{"formula": "Ga2NAs", "sg": "No. 156", "case": "(11-20) facet, t_film = 5.4 Å", "xc": "RPBE", "calculated smallest valence-to-conduction band gap at the same k-point [eV]": 1.005}
{"formula": "K4ZnP2", "sg": "R-3m", "case": "(11-20) surface, 14.1 Å film", "xc": "HSE06@PBE", "calculated smallest valence-to-conduction band gap at the same k-point [eV]": 1.055}
{"formula": "cadmium telluride", "case": "thin (110)-oriented layer, thickness: approx. 12 Å", "xc": "HSE06@PBE", "calculated smallest valence-to-conduction band gap at the same k-point [eV]": 1.867}
{"formula": "ordered Cd0.2Zn0.8S", "sg": "No. 119", "xc": "DFT (LDA)", "calculated smallest valence-to-conduction band gap at the same k-point [eV]": 1.676, "experiment": "Cd0.2Zn0.8S (alloy, F-43m): band gap 3.25 eV (film, 190 nm, optical absorption)"}
{"formula": "Ga3P2As", "sg": "No. 156", "case": "(11-20) facet, t_film = 7.9 Å", "xc": "rSCAN", "calculated smallest valence-to-conduction band gap at the same k-point [eV]": 1.843}
{"formula": "ZrO2", "sg": "P42/nmc", "case": "(100) surface, 7.2 Å film", "xc": "WC", "calculated smallest valence-to-conduction band gap at the same k-point [eV]": 3.523, "experiment": "ZrO2 (tetragonal, P42/nmc): smallest direct gap 5.87 eV (film, nanostructure, 5 nm layers in Al2O3 nanolaminate, Al2O3 absorption subtracted, optical transmission and reflection)"}
{"formula": "corundum-type Ti2O3", "sg": "R-3c", "case": "(10-11) surface, 4.2 Å film", "xc": "BLYP", "calculated smallest valence-to-conduction band gap at the same k-point [eV]": 0.336}
{"formula": "GeSi2N4", "sg": "No. 11", "case": "(010) facet, t_film = 4.4 Å", "xc": "DFT-PBE", "calculated smallest valence-to-conduction band gap at the same k-point [eV]": 0.767}
{"formula": "ThGeTe", "sg": "No. 139", "case": "(100) facet, t_film = 4.2 Å", "xc": "DFT-r2SCAN", "remark": "doubtful: the gap is so narrow that the bands may be crossed or inverted", "calculated smallest valence-to-conduction band gap at the same k-point [eV]": 0.037}
{"formula": "B1 aluminum nitride", "case": "(001) facet, t_film = 10.1 Å", "xc": "DFT (LDA)", "calculated smallest valence-to-conduction band gap at the same k-point [eV]": 3.511, "experiment": "AlN (F-43m): smallest direct gap 5.93 eV (film, spectroscopic ellipsometry)"}
{"formula": "Sr2ZnWO6", "sg": "P21/c", "case": "(010) surface, 5.6 Å film", "xc": "DFT-r2SCAN", "calculated smallest valence-to-conduction band gap at the same k-point [eV]": 3.491}
{"formula": "Cd2ZnS3", "sg": "No. 156", "case": "(11-20) facet, t_film = 8.1 Å", "xc": "DFT-PBEsol", "calculated smallest valence-to-conduction band gap at the same k-point [eV]": 1.787}
{"formula": "silicon carbide", "sg": "No. 187", "case": "2D slab, layer number N = 1", "xc": "HSE06@PBE", "calculated smallest valence-to-conduction band gap at the same k-point [eV]": 3.465, "experiment": "bulk SiC (3C, F-43m): smallest direct gap 6.0 eV (298 K)"}
{"formula": "beta-Ge3N4", "sg": "P63/m", "case": "(0001) surface, 6.2 Å film", "xc": "PBE+D3", "calculated smallest valence-to-conduction band gap at the same k-point [eV]": 1.075}
{"formula": "open-framework Si (Si24)", "sg": "Cmcm", "xc": "DFT-r2SCAN", "calculated smallest valence-to-conduction band gap at the same k-point [eV]": 0.803, "experiment": "smallest direct gap 1.39 eV (powder, optical absorption edge)"}
{"formula": "ordered In0.25Al0.75As", "sg": "No. 8", "xc": "HSE06@PBE", "calculated smallest valence-to-conduction band gap at the same k-point [eV]": 1.970}
{"formula": "Pb4TeSSe2", "sg": "P4mm", "case": "(110) surface, 15.4 Å film", "xc": "DFT-HSE06", "calculated smallest valence-to-conduction band gap at the same k-point [eV]": 0.951}
{"formula": "MgZnO2", "case": "(110) film, about 8 Å thick ({100} on the underlying cubic axes), with Sn for the outermost Zn", "xc": "HSE06@PBE", "calculated smallest valence-to-conduction band gap at the same k-point [eV]": 3.770}
{"formula": "rhombohedral perovskite cesium germanium bromide", "case": "(11-20) facet, t_film = 16.0 Å", "xc": "DFT-PBE", "calculated smallest valence-to-conduction band gap at the same k-point [eV]": 2.042}
{"formula": "HfSi4C5", "sg": "No. 82", "case": "(100) facet, t_film = 7.1 Å", "xc": "r2SCANh", "remark": "doubtful: the step to a band edge, which was taken from another method's bands, may not hold here", "calculated smallest valence-to-conduction band gap at the same k-point [eV]": 0.568}
{"formula": "LaAlH6", "sg": "No. 166", "case": "(11-20) facet, t_film = 12.9 Å", "xc": "HSE06@PBE", "calculated smallest valence-to-conduction band gap at the same k-point [eV]": 3.837}
{"formula": "ordered Sc0.6Ga0.4N", "sg": "No. 12", "xc": "DFT-PBEsol", "calculated smallest valence-to-conduction band gap at the same k-point [eV]": 1.303}
{"formula": "GST124", "sg": "No. 160", "case": "2D slab, layer number N = 1", "xc": "SCAN", "calculated smallest valence-to-conduction band gap at the same k-point [eV]": 0.550}
{"formula": "Te2Se", "sg": "No. 5", "xc": "HSE03", "calculated smallest valence-to-conduction band gap at the same k-point [eV]": 0.404}
{"formula": "4H-tin disulfide", "case": "2D slab, 3 monolayers", "xc": "rSCAN", "calculated smallest valence-to-conduction band gap at the same k-point [eV]": 2.005, "experiment": "bulk SnS2 (P-3m1): smallest direct gap 2.88 eV (optical measurement)"}
{"formula": "silicon diselenide", "sg": "No. 122", "case": "(110) facet, t_film = 12.1 Å", "xc": "PBE0@PBE", "calculated smallest valence-to-conduction band gap at the same k-point [eV]": 3.708}
{"formula": "ordered Si0.5Ge0.5", "sg": "No. 40", "case": "(100) facet, d_slab = 5.9 Å, hydrogen termination", "xc": "PBE0@PBE", "calculated smallest valence-to-conduction band gap at the same k-point [eV]": 2.757}
{"formula": "β-silicon nitride", "case": "(0001) facet, t_film = 7.2 Å", "xc": "DFT (LDA)", "calculated smallest valence-to-conduction band gap at the same k-point [eV]": 1.863, "experiment": "bulk Si3N4 (γ, spinel, Fd-3m): band gap 5.05 eV (direct)"}
{"formula": "tetradymite Bi2Te2S", "xc": "DFT (LDA)", "calculated smallest valence-to-conduction band gap at the same k-point [eV]": 0.245, "experiment": "band gap 0.22 eV (polycrystal, from the Seebeck coefficient against temperature)"}
{"formula": "CdZnS2", "sg": "R3m", "xc": "DFT (LDA)", "calculated smallest valence-to-conduction band gap at the same k-point [eV]": 1.162}
{"formula": "corundum-type In2O3", "sg": "R-3c", "xc": "HSE06@PBE", "calculated smallest valence-to-conduction band gap at the same k-point [eV]": 2.466, "experiment": "In2O3 (cubic, Ia-3): band gap 2.8 eV"}
{"formula": "lithium metasilicate", "sg": "No. 36", "case": "(110) facet, t_film = 4.7 Å", "xc": "DFT-r2SCAN", "calculated smallest valence-to-conduction band gap at the same k-point [eV]": 4.511}